Calculated properties

compound, space group, case, theory, calculated energy gap [eV], experimental value
Zr2VTaSi4, "Pmmm, no. 47", under 2.5 GPa, DFT (PBEsol), 0.00, -
TiSiC2, "R3m, no. 160", -, DFT (PBE), 1.28, -
Al2GaN3, "P3m1, no. 156", +2% (0001) biaxial strain, PBE0@PBE, 4.58, "Al2GaN3 (alloy, P63mc): band gap = 4.87 eV (film, optical transmittance and reflectance)"
Bi2YO4Cl, "P4/mmm, no. 123", -, GW (G₀W₀@PBE), 2.17, "band gap = 2.5 eV (powder, diffuse reflectance)"
Zn3CdMg2Te6, "P3m1, no. 156", -, DFT (PBEsol), 0.98, -
Lu2ScAlO6, P4/mmm, -, DFT (PBE), 2.73, -
GaInP2, "Cm, no. 8", under 1.5 GPa, DFT (PBE), 1.24, GaInP2 (phase not stated) at ambient pressure: band gap = 1.8 eV
InSb, "P4/mmm, no. 123", under 1 GPa, DFT (PBEsol), 0.00, "InSb (sphalerite, F-43m) at ambient pressure: band gap = 0.17 eV (300 K, direct)"
AlCdS2Cl, "P2/m, no. 10", under 3 GPa, HSE06@PBE, 2.37, -
YLaO3, "P3m1, no. 156", -, GW (G₀W₀@PBE), 5.87, -
ScYSi2O7, "C2, no. 5", "under biaxial strain of +3.6% in the (001) plane, other dimensions fixed", HSE03, 5.86, -
Cr2Ag6O8BrCl, "P4mm, no. 99", -3% axial strain in the [100] direction, vdW-DF-cx, 0.67, -
AlAs, -, -1.6% (110) biaxial strain, PBE0@PBE, 2.52, unstrained AlAs (F-43m): band gap = 2.2 eV (298 K)
YLaMgO4, "I4mm, no. 107", -, DFT-LDA, 2.68, -
ZrHfSiGeO8, "I-4m2, no. 119", +1.2% (001) biaxial strain, DFT (PBE), 4.53, -
Al4C2Ge, "R3m, no. 160", under 6 GPa, r2SCAN meta-GGA, 0.00, -
Pt2Ni4Si3, "Amm2, no. 38", -, DFT (PBE), 0.00, -
TiSiO4, "F-43m, no. 216", -, r2SCAN meta-GGA, 4.49, -
Al2Ga2As3Sb, "Pm, no. 6", -, GW (G₀W₀@PBE), 1.30, -
K3Na3Cu6As4, Cm, "-2.25% biaxial strain in the (001) plane, other dimensions held", DFT (PBEsol), 0.66, -
PtAs2O6, "P-31m, no. 162", -, WC, 0.00, -
In2Ga2SSe3, P3m1, -, PBE+D3(BJ), 0.58, -
HfGeSi2O8, Pm, -, DFT (PBEsol), 1.97, -
SiGe, R3m, +2.4% biaxial strain in the (0001) plane, DFT (PBE), 0.00, "Si0.5Ge0.5 (alloy, amorphous): optical gap = 1.45 eV (film, hydrogenated a-Si,Ge:H, about 50 at.% Ge, glow discharge, Tauc plot)"
Al2Ga2PSb3, "Pm, no. 6", +2.25% (001) biaxial strain, PBE0, 0.96, -
SnCd2GeO6, "R3, no. 146", -, DFT-LDA, 0.86, -
ZrSrO3, "P4/mbm, no. 127", -, DFT (PBEsol), 3.23, -
Mg3P2, Pn-3m, -1.5% biaxial strain in the (111) plane, HSE06@PBE, 1.69, unstrained Mg3P2 (Ia-3): band gap = 1.6 eV (approximate value)
MgO, -, -2.4% axial strain in the [111] direction, GW (G₀W₀@PBE), 7.68, "unstrained MgO (Fm-3m): band gap = 7.67 eV (ground-state structure, not zinc-blende; at Γ)"
Pb2Si6CGe7, P3m1, at 0.5 GPa, r2SCAN meta-GGA, 0.00, -
Sb4S3Te3, "C2/m, no. 12", "under biaxial strain of +1.5% in the (100) plane, other dimensions fixed", PBE+D3(BJ), 0.00, -
Ni5IrFeMn, "Pmm2, no. 25", -, DFT (PBEsol), 0.00, -